DFT results

Formula; Space group; System; lab value; Theory; Remark; Result
K2Th2Se5; Cmcm; (010) surface; -; r2SCAN+rVV10; may be polar; surface energy per unit area 0.7 J/m2
CuPt-ordered Ga0.5Al0.5As; -; -; -; an optimally tuned hybrid (PBE-based); -; "tuned short-range exact-exchange admixture 30.8 %; spatial spread of the Wannier orbital on which the hybrid functional is tuned 2.99 Å²"
Ga2SiSe; I-42d, #122; -; -; the study of doping limits (r2SCAN, against HSE06's band edges); -; "CBM energy minus n-type Fermi-level pinning energy 0.486 eV; p-type doping limit above the VBM 0.34 eV"
ordered In1.5Al0.5O3; R-3, #148; -; -; a search for surface states (r2SCAN); may differ on a face or cut of like energy; "calculated extent of unoccupied surface states into the band gap 0.38 eV; calculated intrusion of filled surface bands into the bulk gap 0.90 eV; calculated total extent of surface states into the band gap 1.29 eV"
Ga7Ta8TcF48; P1, #1; -; -; DFT-r2SCAN; the magnetic order is undecided; net spin moment 0.1 μB/atom
BeGeAsP; Cc, #9; substitutional Ga impurity at the Be site; -; a hydrogen-like model (on r2SCAN's band mass); a hydrogen-like estimate; "depth of the defect donor level from the conduction band edge (HSE06 hybrid functional) 0.04 eV; HSE06 depth of the defect's deepest level from the nearer band edge 0.04 eV"
ordered Mg0.25Zn0.75S; P-43m, #215; -; Mg0.25Zn0.75S (alloy, P63mc): band gap 3.95 eV (film, 300 K, optical transmission); DD-RSH-CAM with spin-orbit coupling; -; calculated E_gap 4.3 eV
Y4ZrN5 (310); I4/m, #87; -; -; DFT-r2SCAN; -; E_vac − EF 1.8 eV
MgSnN2; Pna21; (110) surface; -; DFT-r2SCAN; -; surface energy per unit area 1.8 J/m2
V2SiO4; Pnma, #62; -; -; r2SCAN+U; the magnetic order is undecided; net spin moment 0.0 μB/atom
Sc3Ni6Ge2 (110); Im-3m, #229; -; -; DFT-r2SCAN; -; r²SCAN adsorption energy E_ads of molecularly adsorbed H2 -0.21 eV
Tb2FeC4; Ibam, #72; -; -; DFT-r2SCAN; -; V/N 13 A^3/atom
ordered Zr0.8Ti0.2C; R-3m, #166; -; -; DFT-r2SCAN; -; net spin moment 0.0 μB/atom
alpha-Ti (10-13); P63/mmc, #194; -; Ti (P63/mmc): work function 4.3 eV (typical literature value); DFT-r2SCAN; -; E_vac − EF 3.5 eV
KOs2O6 (001); P-1, #2; -; -; r2SCAN+rVV10; -; E_vac − EF 4.3 eV
ordered Cu2Cd0.875Zn0.125SiS4; Cm, #8; ion: Cu, by: vacancy, directions: 1; -; HSE06 (on a learned potential's structures, which DFT didn't relax again where its forces were small, with any size correction from that potential's own relaxations, and in HSE06's lattice); -; activation energy for copper migration by the vacancy mechanism along the most favourable path, calculated with HSE06 0.81 eV